Simulation summary

compound, symmetry, system, theory, V/N [Å³ per atom], lab value
ZnB2CSi, "Pmn21, No. 31", -, LDA, 12.0, -
HfNbTi2O8, "Cm, No. 8", -, PBE, 13.3, -
AgCuAl, "C2/m, No. 12", -, PET-OMAD-S (machine-learned potential), 14.3, -
hcp aluminium, -, -, EAM (force field), 17.0, Al (Fm-3m): volume 16.60 Å³/atom (diffraction)
FeCoNi, "P3m1, No. 156", +1.5% biaxial strain parallel to (0001), PET-OMat-S (machine-learned potential), 11.3, -
half-Heusler hafnium nickel stannide, -, uniaxial strain ∥ [111]: -3%, PBE, 18.8, unstrained HfNiSn (F-43m): volume 18.77 Å³/atom (diffraction)
WMoO6, Imma, +1% biaxial strain in the (100) plane, LDA, 13.8, -
HfW2N3, P2/m, -, PBE, 10.7, -
δ3-molybdenum mononitride, -, uniaxial strain ∥ [1-100]: -3%, r2SCAN, 9.9, unstrained MoN (P63mc): volume 10.01 Å³/atom (diffraction)
Mn4GaAlB4, Cmmm, +1% biaxial strain in the (010) plane, MACE-MPA-0 (machine-learned potential), 9.3, -
CuPt-ordered In0.5Ga0.5Sb, -, -, PBEsol, 31.4, -
ScSb3Se3Te3, "Cm, No. 8", -, PBE+D3(BJ), 28.5, -
ordered Hf0.5Zr0.5In3, "I4mm, No. 107", -, PET-OMat-S (machine-learned potential), 22.9, -
Ru (elemental ruthenium), "Im-3m, No. 229", -, r2SCAN, 13.9, Ru (P63/mmc): volume 13.55 Å³/atom (diffraction)
Ta2VC3, I4/mmm, -0.75% biaxial strain in the (001) plane, PBEsol, 10.3, -
Co4HfZrSi4, "C2/m, No. 12", uniaxial strain ∥ [001]: +1.5%, PBE, 13.6, -